Simulation summary

- LiSe4TiV [Cm], (010) surface plane, 6.9 Å thick film: DFT-PBEsol net magnetic moment μ 0.27 μB per atom
- TiTaMnIr, (110) film, about 9 Å thick: DFT (LDA) (remark: doubtful) net magnetic moment μ 0.00 μB per atom
- HoS2Tl [R-3m]: DFT-PBEsol (remark: not the ground state) net magnetic moment μ 0.98 μB per atom
- CoPtCu2 [I-4m2], (100) surface, 3.7 Å film: DFT-r2SCAN net magnetic moment μ 0.63 μB per atom
- Co12Cu3Pd [P-6m2]: DFT-PBEsol net magnetic moment μ 1.17 μB per atom
- Cr2PdTe6 [P-31m]: DFT-r2SCAN net magnetic moment μ 0.59 μB per atom
- CuIn2Mn [P4/mmm]: DFT-PBEsol net magnetic moment μ 0.73 μB per atom
- CoRh2Sn [I4/mmm]: N12 net magnetic moment μ 0.49 μB per atom [experimental value: saturation moment per atom 0.61 μB]
- AlNi5 [P-62m], (10-10) surface plane, 3.7 Å thick film: HISS net magnetic moment μ 0.69 μB per atom
- MgLa3Al, (001) film, about 11 Å thick ({110} on the underlying tetragonal axes), with Sm for the outermost La: DFT-PBEsol net magnetic moment μ 1.31 μB per atom
- Pt2NiAg [R-3m]: DFT-r2SCAN net magnetic moment μ 0.38 μB per atom
- Co3FeMnNi2Pt [P2/m]: DFT-HSE06 net magnetic moment μ 1.86 μB per atom
- ErAu4 [I4/m]: DFT-PBEsol net magnetic moment μ 0.52 μB per atom
- Pd2PrSi2 [I4/mmm], (100) surface plane, 4.1 Å thick film: PBEsol+SOC (remark: not the ground state) net magnetic moment μ 0.48 μB per atom
- Co2Fe5Mn [Cmm2]: DFT-PBEsol net magnetic moment μ 1.92 μB per atom
- CCr2N3Ti2 [R-3m], (11-20) surface plane, 4.4 Å thick film: TASK net magnetic moment μ 0.59 μB per atom